Within r²SCAN+rVV10, Si(nPr)(OMe)3 adsorbed on 4H-SiC(0001), with one OH on each top Si atom (associative (non-dissociative) adsorption at 0.56 nm⁻²) (remark: not checked against measurements; an idealized termination) is found to have an adsorption energy (negative if bound) of -0.82 eV.
A S_O center in HfO4Zr (space group P-1) (ordered alloy, host site 2i (neighbors: 1 × Hf, 2 × Zr, 1 × O, ⟨d⟩ = 2.20 Å)) was studied in r²SCAN with HSE06 band edges (remark: a further charge may be stable), where its most positive stable charge state equals 6 e and its lowest value of q among the stable charge states equals 0.00 e.
An O atom (neighbours Ga at 1.90 Å (which has 5 O), Ga at 1.91 Å (4 O), In at 2.25 Å (6 O), In at 2.43 Å (6 O); 3.97 Å from the defect) at an O vacancy (charge +2; the missing O was bonded to 1 In and 2 Ga; nearest metals Ga at 2.1 Å, In at 2.4 Å, Ga at 2.6 Å, In at 3.3 Å and In at 3.3 Å) in indium gallium oxide (amorphous, 2 In per 1 Ga) was studied in HSE06 ΔSCF on r²SCAN geometries (remark: not checked against measurements; a learned potential made the glass; without the cell's charged background, about 0.2 eV higher per unit of positive charge), where its O 1s BE shift vs. mean O BE of the defect-free film equals 0.52 eV.
Within RPBE, a fully strained (unrelaxed in-plane) epitaxial Ni layer on Ir(100) (remark: the same calculation in r2SCAN+rVV10 missed its lab check on wetting) is found to have an incremental formation energy per atom of layer 1 vs. unstrained bulk metal (negative values indicate wetting) of -0.33 eV, a ΔE per atom for adding monolayer 2 from unstrained bulk metal of 0.18 eV, a ΔE per atom for adding monolayer 3 from unstrained bulk metal of 0.06 eV, a change in surface free energy from the first ML at 0 K, with the metal chemical potential set to the bulk metal of -0.70 J/m², a binding energy per atom of the first monolayer relative to free atoms (positive = bound) of 4.46 eV and an overlayer-to-subsurface energy difference per atom, E_sub − E_surf, for the first ML capped by one substrate layer of 0.50 eV.
α-PbO2-type TiO2 co-doped with 1 Mg on Ti sites and 2 F on O sites in 16 formula units (lowest in energy of the arrangements tried, cell shape and volume relaxed, space group C2) was studied in HSE06 on r²SCAN+rVV10 geometries (remark: not checked against measurements; the α-PbO2-type cell's phonons weren't tested), where its calculated E_gap equals 4.3 eV.
An In atom (neighbours O at 2.07, 2.17, 2.18, 2.23, 2.26 and 2.35 Å; nearest metal Zn at 3.17 Å; 2.71 Å from the defect) at interstitial H (charge +1; as a hydroxyl; nearest metals In at 2.6 Å, In at 2.6 Å, In at 2.7 Å, Ga at 2.8 Å and In at 3.0 Å) in amorphous multicomponent oxide with In, Ga and Zn cations in a mole ratio of 4:2:3 was studied in r²SCAN (remark: not checked against measurements; a learned potential made the glass; without the cell's charged background, about 0.2 eV higher per unit of positive charge; with the core hole its sign may differ), where its In 1s XPS binding energy shift (initial-state approximation) referenced to the mean of all In sites in the defect-free film equals 0.25 eV and its In 1s binding energy shift in the initial-state approximation, relative to the same atom without the defect equals 0.41 eV.
Within HSE06-D3(BJ)//r²SCAN+rVV10, TiCl4 adsorbed on a full inhibitor layer of aniline (bound by aniline + OH* → C6H6N* + H2O; 2.7 per nm²) on amorphous TiO2 with 4.1 OH/nm² (supercell area of 1.46 nm²) (remark: not checked against measurements; one patch of a glass that a learned potential made) is found to have an E_ads of the molecule (negative = bound) of -2.25 eV.
a short-circuited Mo(110)/Hf0.5Zr0.5O2(001)/Mo(110) capacitor with a polar Pca2_1 film (8 cation planes thick, ordered alloy, bcc Mo strained to fit the film, abrupt single-domain model, polarization counted from cubic fluorite, with Ta in place of all the outermost cations and 1/2 O added for each outermost cation at its top interface, polarized toward the top interface) was studied in r²SCAN+rVV10 (remark: not checked against measurements), where its zero-field out-of-plane polarisation of the structure at the film centre, referenced to the cubic fluorite phase equals 52.4 μC/cm2, its D at the film center equals 51.4 μC/cm2, its mid-film strain along the film normal, referenced to bulk with identical in-plane lattice constants equals 0.0 % and its mean out-of-plane polar shift between the cation and anion sublattices in the bulk equals 0.29 Å.
Within r²SCAN+rVV10, Si substituting for Co at the coincidence interface of B20 CoSi(001) with two sheets of graphene (substituting on the most open Co site, one antisite atom per 0.77 nm², matched at 4:15 surface cells, rotated by 15°, graphene strained by 0.8% and -3%) (remark: not checked against measurements; an idealized interface, with no sites tried inside the graphene; may not be fully relaxed; the host has moments that may be an artifact; the interface was relaxed in a higher electronic state) is found to have a solute segregation energy, referenced to a substitutional site in bulk CoSi (negative values favour segregation) of -2.32 eV.
the gas-phase dissociation V(SiH3)3 → V(SiH3)2 + SiH3 was studied in CCSD(T)//ωB97X-D3(BJ) (remark: not checked against measurements; some of this molecule's thresholds have a large triples correction), where its bond dissociation energy at 0 K equals 1.76 eV.
Sb on Se's site in cristobalite-like GeSe2 (space group I-42d) was studied in r²SCAN+rVV10 with HSE06 band edges (remark: this method missed its lab check), where its most positive stable charge state equals 1 e and its lowest value of q among the stable charge states equals -1 e.
Mn at the Σ7 (111) twist grain boundary in fcc Cu (0.86 solute atoms per nm²) was studied in GGA-PBEsol (remark: the same calculation in r2SCAN missed its lab check), where its min. E_seg, E(most stable segregation site) − E(most stable site in bulk Cu) equals -0.01 eV.
Within r²SCAN+rVV10 with HSE06 band edges, a C_i center in α-MoTe2 (remark: a lower state may be missing; a charge may not be stable; such peaks were too low in GaN) is found to have a free-to-bound emission peak (radiative electron capture, initial q = +1) of 0.55 eV.
Within r²SCAN ΔSCF on r²SCAN+rVV10 geometries, a surface O atom (bonded to Si, and to O of the adsorbate; 5.5 Å below the adsorbate-free surface's top heavy atom) beside adsorbed atomic O on α-cristobalite SiO2(101) with 2.4 OSiMe3 and 2.4 OH per nm² (coverage 0.61 per nm²) (remark: its lab check passed, but had no case like this; one of several forms of this termination; at best metastable, as a reacted form is lower; a bond of the surface opens) is found to have an O 1s initial-state shift vs. the substrate line of 1.60 eV.
Within RPBE on rescaled r²SCAN geometries, a free-standing 0.45 nm diameter [0001] nanowire of Pd2Si (space group P-62m) (4 atoms per unit cell, composition Pd2Si2, T = 300 K, transport along the wire axis) (remark: not checked against measurements; partly reconstructed from the ideal cut; gapped, so only thermal carriers conduct and the value is very unsure) is found to have a G_ball of 0.0009 G₀, a specific ballistic conductance G_b/A of 0.0004 ×10¹⁵ S/m², a per-area ballistic conductance ratio (G/A)/(G/A)_bulk of 0.0009 and a conductivity normalised by its bulk value at the same constant τ of 0.0001.
A Pt_Zn center in wurtzite OZn (charge +1, spin 1/2, about Cs symmetry, nucleus: O with 3 Zn at 1.96 to 1.98 Å and 1 Pt at 2.21 Å, 2.21 Å from the atom with the most spin) was studied in HSE, where its ¹⁷O HFC principal value A_ii (lowest in magnitude) equals -71.6 MHz, its principal component of A(¹⁷O) with the second-largest magnitude equals -71.7 MHz, its ¹⁷O principal hyperfine coupling constant (largest in magnitude) equals -188 MHz and its core-polarization contribution to the ¹⁷O isotropic hyperfine coupling constant equals 32.5 MHz.
Within ωB97M(2)//PBE0-D3(BJ), the gas-phase reaction MoO(OMe)4 → MoO(OMe)3 + OMe (remark: not checked against measurements) is found to have a bond-breaking enthalpy at 298 K of 285.7 kJ/mol.
Within r²SCAN, Zr2Ni2Sn (space group P4/mbm) is found to have a lattice constant a of 7.078 Å and a c-axis lattice parameter of 3.409 Å. As measured, it has a = 7.066, c = 3.414 Å (diffraction).
an unsupported 6-cation-layer (001) slab cleaved from ferroelectric o-HfO2 (Pca21) (bulk P ∥ c, 1×2 cell, 2 × [OH⁻(ads) on the +P face, H⁺(ads) on the −P face] + 2 In_Hf + 1 V_O per 52 Å² cell, central layers doped) was studied in r²SCAN+rVV10 (remark: not checked against measurements), where its effective coordination number averaged over In sites equals 5.7, its average In bond length equals 2.172 Å, its average Bader effective charge of In equals 1.97 e, its In–In nearest-neighbour separation equals 3.35 Å, its d_min(In–V_O) equals 1.98 Å and its mean bond-vector change far from the dopant atoms equals 0.14 Å.
Within B2GP-PLYP-D3(BJ)//ωB97X-D3(BJ), the Fe(OH)⁺ + OH + 2e⁻ channel in electron ionization of gas-phase Fe(OH)2 (remark: not checked against measurements) is found to have a 0 K thermochemical limit for the reaction of 12.16 eV.
One impact of a neutral 25 eV Ar atom on bare Si0.5Ge0.5(100), with buckled dimers (p(2×2)) (incident along the normal, on a line that passes 0.80 Å from Ge at the top and 1.81 Å from Ge 1.5 Å below the top, slab at 0 K, depths below the host's highest atom, negative above it) was studied in r²SCAN molecular dynamics (remark: one trajectory, not a mean), where its kinetic energy carried by the projectile 35.9 fs into the trajectory equals 8.54 eV, its kinetic energy carried by the projectile 45.7 fs into the trajectory equals 9.63 eV, its kinetic energy carried by the projectile 74.6 fs into the trajectory equals 7.64 eV, its kinetic energy carried by the projectile 116 fs into the trajectory equals 4.42 eV, its kinetic energy carried by the projectile 143.8 fs into the trajectory equals 4.63 eV and its kinetic energy carried by the projectile 184.7 fs into the trajectory equals 4.76 eV.
Within HISS, oxygen vacancy near the a-HfO2/a-SiO2 interface (2.7 Å into a-HfO2 from interface 1, 3 Hf neighbors, E_F = E_VBM(a-HfO2), O2 molecule reference) (remark: one site in one model; not checked against measurements) is found to have an E_form(q = 0) of 7.02 eV.
Within HSE06 ΔSCF on r²SCAN geometries, a Zn atom (with a share of the trapped electrons; neighbours O at 2.10, 2.12, 2.15 and 2.20 Å; nearest metal In at 2.86 Å; 2.15 Å from the defect) at an O vacancy holding one H (charge -1; as H on metal; the missing O was bonded to 1 In, 1 Ga and 1 Zn; nearest metals In at 1.9 Å, Ga at 2.1 Å, Zn at 2.1 Å, Ga at 2.8 Å and Ga at 3.2 Å) in amorphous InGaZnO4 (remark: not checked against measurements; a learned potential made the glass; it may ionize in a larger cell; metals trap two of the electrons, and in HSE06 such forms are almost never as stable as charge +1; without the cell's charged background, about 0.2 eV higher per unit of positive charge) is found to have a Zn 2p BE shift vs. mean Zn BE of the defect-free film of -0.35 eV.
Within RPBE//rev-vdW-DF2, the reaction 2 Co(Me-amd)2(g) + SiH2Cl2(g) → Co2Si(s) + 2 HMe-amd(g) + 2 CH3NCNCH3(g) + C2H4(g) + 2 HCl(g) (HMe-amd: N,N'-dimethylacetamidine, Me-amd: N,N'-dimethylacetamidinate) (remark: this method missed its lab check, putting depositions too far uphill) is found to have a ZPE-uncorrected reaction energy (electronic energies only) of 0.22 eV, a free energy change of the reaction at 200 °C, 1 bar of each gas of -2.56 eV, a free energy change of the reaction at 300 °C, 1 bar of each gas of -3.10 eV and a free energy change of the reaction at 400 °C, 1 bar of each gas of -3.64 eV.
Within HSE06 on r²SCAN+rVV10 geometries, 2H-WS2 (P63/mmc) with a substitutional P_S density of 5.7×10²⁰ cm⁻³ (1.56% of the S sublattice) (layered bulk crystal, periodic neutral dopants, pristine r2SCAN+rVV10 cell, no SOC) (remark: not checked against measurements) is found to have an E_V(doped) − E_V(undoped) with the host cores aligned of 0.129 eV, a VBM spectral weight of 96 %, a fraction of the valence band edge state on phosphorus of 2.5 %, a doping-induced conduction band edge shift (aligned at the host cores) of 0.023 eV, an unfolded weight at the conduction band edge E_c of 99 % and a P character of the CBM of 0.2 %.
Within PBEsol (partly with r²SCAN force constants) + T-matrix and Boltzmann transport, a N_i center in cubic AsB (charge state -1, free-carrier scattering neglected, defect concentration 1 × 10²⁰ cm⁻³) (remark: the same calculation in r2SCAN missed its lab check on dopants that give free carriers; from a small supercell, whose images affect the defect strongly; rough, as an atom is too loosely held to be harmonic; rough, as it relaxed to another structure than r2SCAN's; that move may be an artifact of one k-point; rough, as its distortion may be an artifact of one k-point) is found to have a suppression of the phonon thermal conductivity at 300 K of 85 % and an increase in inverse thermal conductivity at 300 K of 4.5 m K/kW.
the reaction CHC* → C2* + H* on Mo(110) precovered with 14.3 O per nm² (1.12 nm² cell) was studied in optB88-vdW//rev-vdW-DF2 (remark: the same calculation in rev-vdW-DF2 missed its lab check on clean surfaces' barriers; the surface itself rearranges; the layer rearranges into a higher form than its reference, and a lower one may exist; the search may have missed a lower arrangement of the layer; no saddle, and the path may rise further), where its energy of the highest point on the proposed path relative to the adsorbed reactant equals 2.11 eV.
Within LAK + Landauer transport, the hcp Ru(0001) / ~10 Å melt-quenched Ta3SiN2 / hcp Ru(0001) junction (lowest-energy structure of 3 small-cell samples, stack written from bottom to top, close-packed directions parallel) (remark: the same calculation in r2SCAN missed its lab check on sharp joins of pure metals; a learned potential made the glass) is found to have a RA product of 3.63 fΩ m², an average reflection probability R of 86.0 % and a G/A (Landauer) of 0.2370 ×10¹⁵ S/m².
diffusion of the Al self-interstitial along the Σ7 (321)[-111] symmetric tilt grain boundary in CsCl-type NiAl was studied in RPBE (remark: not checked against measurements; the defect's lowest form includes an antisite, and might come apart), where its energy of the defect at the boundary minus that of the same defect in bulk NiAl equals -3.63 eV.
NCCN* → CCN* + N* on Ru(0001) was studied in harmonic transition-state theory on rev-vdW-DF2 (remark: this method missed its lab check on barriers), where its log10(k_1/s⁻¹), forward step, T = 200 °C equals 8.1, its log10(k_1/s⁻¹), forward step, T = 300 °C equals 8.9, its log10(k_1/s⁻¹), forward step, T = 400 °C equals 9.5 and its log10 of the reverse rate coefficient in s⁻¹ per surface site at 300 °C, for unit coverages of the reacting species equals -3.2.
Within LC-ωPBE-D3(BJ)/SMD//B3LYP-D4, the cleavage of the Si–N bond of the silicon nitride cluster model Si(NH2)3-NHSiF3 by HF in aqueous solution (3 added explicit waters, c(etchant) = 1 mol/L, along the associative path) (remark: this method missed its lab check; the change with temperature is unreliable; probably overstates the barrier, as another protonated group would leave first; ωB97M-V's Si-N barriers are far below those from measured etch rates) is found to have a log10 of the pseudo-first-order Eyring rate constant per bond in s⁻¹ at 80 °C and 1 mol/L etchant of -0.4.
Within r²SCAN ΔSCF on HSE06 geometries, an O atom (bonded to 3 Ga at 1.83 to 1.95 Å; 2.9 Å from the defect's centre; 3.5 Å into the β-Ga2O3 from the interface) at an O vacancy with added H (charge +1; 1.0 Å into the β-Ga2O3 from the interface) in a stack of amorphous Al2O3 film on a β-Ga2O3(-201) substrate (remark: atoms' shifts narrowly missed their lab check; one small model of the interface; the glass has partly ordered) is found to have an O 1s core-level shift (CLS) referenced to the same atom in the defect-free cell of 0.37 eV.